Calculated properties

Sr2Ca2P2O in I4/mmm
functional: Boltzmann equation in r²SCAN
relative coherence contribution to the lattice thermal conductivity at 300 K (BTE, r2SCAN): 5.19 %
max/min LTC anisotropy at 300 K (DFT-r2SCAN + BTE): 1.21
worst-direction phonon thermal conductivity k_ph at 300 K (Boltzmann transport, r2SCAN): 3.62 W m-1 K-1
r2SCAN BTE mode-averaged phonon linewidth normalized by frequency at 300 K: 2.80 %
average κ_L (r2SCAN, 300 K): 4.13 W m-1 K-1

Pd4Ag3 in R-3m
functional: r2SCAN
V/N: 16 A^3/atom

Sr2SeS in R-3m
functional: r²SCAN's bands fitted to HSE06's (with spin-orbit coupling)
band gap used in the calculation (HSE06 with spin-orbit coupling): 3.08 eV

AgGaGe2Se6 in Cc
functional: r2SCAN
density: 4.85 g cm⁻³
formation energy ΔE_cp relative to the most competing phases: 11 meV/atom
energy of cohesion: 3.26 eV per atom
experimental value: AgGaGe2Se6 (orthorhombic, Fdd2): density = 4.9592 g/cm³ (X-ray density)

β-aluminium fluoride, (110)-oriented surface
functional: r2SCAN
remark: may be polar
surface energy σ: 2.8 J/m^2

La2CoGaO6 in R-3
functional: HSE06
ω_max(Γ) in HSE06 without LO-TO splitting: 745 1/cm
IR intensity of the strongest mode (HSE06): 1975 km/mol per formula unit
ΣI_IR/V (all modes, HSE06): 78.05 km/mol per Å³
strongest IR line intensity normalized to the sum of all IR intensities, calculated with HSE06: 22 %
HSE06 frequency of the most intense IR mode: 421 1/cm

BaNiO3 (barium nickelate) in Pm-3m
functional: r2SCAN
ΔH_f: -1.6 eV per atom

LiSnF3 in P21/c
functional: r²SCAN+rVV10
density: 4.38 g cm⁻³
formation energy ΔE_cp relative to the most competing phases: 10 meV/atom
energy of cohesion: 4.29 eV per atom

Tm5Al2O2 in Imma
functional: r2SCAN
ΔH_f: -1.6 eV per atom

rock-salt strontium selenide in Fm-3m
functional: r²SCAN+rVV10
density: 4.55 g cm⁻³
formation energy ΔE_cp relative to the most competing phases: -511 meV/atom
energy of cohesion: 4.71 eV per atom
experimental value: density = 4.54 g/cm³, cohesive energy = 776 kJ/mol (heats of formation)

LaY5Cu4 in P4/m, (310) surface
functional: r2SCAN
surface energy σ: 1.1 J/m^2

Zn4Ta2O9 in P-3c1
functional: Boltzmann equation in r²SCAN
relative coherence contribution to the lattice thermal conductivity at 300 K (BTE, r2SCAN): 22.51 %
max/min LTC anisotropy at 300 K (DFT-r2SCAN + BTE): 1.06
worst-direction phonon thermal conductivity k_ph at 300 K (Boltzmann transport, r2SCAN): 2.91 W m-1 K-1
r2SCAN BTE mode-averaged phonon linewidth normalized by frequency at 300 K: 4.46 %
average κ_L (r2SCAN, 300 K): 2.97 W m-1 K-1

orthorhombic Sr2Si in Pnma, (100) surface
functional: r2SCAN
surface energy σ: 0.6 J/m^2

ZrGe2O6 in P-31m
functional: Boltzmann equation in r²SCAN
relative coherence contribution to the lattice thermal conductivity at 300 K (BTE, r2SCAN): 2.55 %
max/min LTC anisotropy at 300 K (DFT-r2SCAN + BTE): 1.11
worst-direction phonon thermal conductivity k_ph at 300 K (Boltzmann transport, r2SCAN): 15.95 W m-1 K-1
r2SCAN BTE mode-averaged phonon linewidth normalized by frequency at 300 K: 1.20 %
average κ_L (r2SCAN, 300 K): 17.2 W m-1 K-1

LiBC4N4 (lithium tetracyanoborate) in P-43m
functional: HSE06
V/N: 17 A^3/atom

CoSeO4·H2O in C2/c
functional: r²SCAN+rVV10
density: 3.91 g cm⁻³
formation energy ΔE_cp relative to the most competing phases: 20 meV/atom
energy of cohesion: 3.96 eV per atom

NaIn5S8 in R-3m
functional: r²SCAN+rVV10
density: 4.43 g cm⁻³
formation energy ΔE_cp relative to the most competing phases: 37 meV/atom
energy of cohesion: 3.62 eV per atom

ZnMn2Se4 in Fd-3m
functional: r²SCAN, with independent particles
193 nm k value of the film: 1.50
n (film, λ = 193 nm): 1.79

VNi15Al4 in P4/mmm
functional: r2SCAN
attenuation length at a wavelength of 30.4 nm from time-dependent DFT: 18.7 nm
attenuation length at a wavelength of 58.4 nm from time-dependent DFT: 10.6 nm
R(30.4 nm) from TDDFT: 0.79 %
R(58.4 nm) from TDDFT: 9.1 %

PoO2 (polonium dioxide) in Fm-3m
functional: r²SCAN+rVV10
net spin moment: 0.0 μ_B/atom

Ag2BeSiS4 in I-4
functional: r²SCANh, of the electrons alone, at long wavelengths
birefringence Δn: 0.094
index of refraction: 2.353

Fe3Ga4 in C2/m, (11-1)-oriented surface
functional: r2SCAN
workfunction: 4.1 eV

beta-europium orthosilicate, (10-2)-oriented surface
functional: r2SCAN
surface energy σ: 0.8 J/m^2

orthorhombic perovskite calcium iridate
functional: r2SCAN
V/N: 11 A^3/atom
experimental value: CaIrO3 (Cmcm): volume = 11.34 Å³/atom (diffraction)